CuZn3Te4 (space group P-43m), +1% biaxial strain in the (110) plane; PBEsol; mean atomic volume: 27.1 Å^3/atom
TiCrNiAl (space group F-43m), uniaxial strain ε = -1.2% along [001]; PBEsol; mean atomic volume: 12.7 Å^3/atom
Ta2NbWCu2 (space group Cmmm); HSE06; mean atomic volume: 15.7 Å^3/atom
BaAg2Sn3 (space group P6/mmm); LDA; mean atomic volume: 25.6 Å^3/atom
Ge7Sb (space group R3m); HSEsol; mean atomic volume: 19.8 Å^3/atom
AuCu2Zn (space group I-4m2); TM; mean atomic volume: 13.3 Å^3/atom
WAs2 (space group P6422); PET-OMat-S (machine-learned potential); mean atomic volume: 16.5 Å^3/atom
33R-SiC (space group R3m); PBEsol; mean atomic volume: 10.3 Å^3/atom; vs expt.: SiC (P3m1): volume 10.34 Å³/atom (diffraction)